| Crystal | Symmetry | System | Method | Remark | Computed band gap [eV] | experiment |
|---|---|---|---|---|---|---|
| Br2Ca3Cu2O4 | I4/mmm, No. 139 | - | HSE06+D3(BJ) | - | 0.00 | - |
| dicadmium stannate (Cd2SnO4) | C2/m, No. 12 | (110) facet, 12.5 Å thin film | HISS+SOC | - | 3.08 | - |
| Ni2Pt7 | - | (11-20) film, ~7 Å thick ({211} of the parent cubic lattice) | HSE | - | 0.00 | - |
| GeO5Sb2 | Cmc21, No. 36 | - | vdW-DF3-opt2 | - | 2.33 | - |
| (100) Ag2CdSiTe4 surface | I-42m, No. 121 | 12.5 Å thin film | HSE | - | 1.62 | - |
| (100) orthorhombic CuO2Sr surface | - | 5.4 Å thin film | HISS | - | 0.00 | bulk CuO2Sr (Cmcm): band gap 1.42 eV (single crystal, 300 K, polarized absorption) |
| TaNiAl2 | P4/mmm | (110) surface, 10.0 Å film | HSE03+SOC | - | 0.00 | - |
| (11-20) Al5P2Sb3 surface | R3m, No. 160 | 8.3 Å thin film | HSE | - | 1.47 | - |
| Ag2Al2OS3 | C2, No. 5 | - | evGW@r²SCAN | - | 3.71 | - |
| PtGeTe | P213 | (001) surface, 9.4 Å film | r²SCAN | doubtful: the gap is so narrow that the bands may be crossed or inverted | 0.09 | - |
| (010) As2Ga3In2Sb3 surface | Imm2, No. 44 | 8.6 Å thin film | HSE | - | 0.95 | - |
| Na2TiNi2S4 | C2/m | (010) surface, 3.5 Å film | PBEsol+DMFT | - | 1.08 | - |
| Au2GeSb | Pmmn, No. 59 | - | HSE | - | 0.00 | - |
| CsNa2RbSe2 | P4mm, No. 99 | - | GGA-PBEsol | - | 1.98 | - |
| (100) Hg2SeTe surface | Pmn21, No. 31 | 6.7 Å thin film | HSE12 | - | 1.62 | - |
| (101) AgAl2Cu2 surface | P4/mbm, No. 127 | 10.3 Å thin film | HSE | - | 0.00 | - |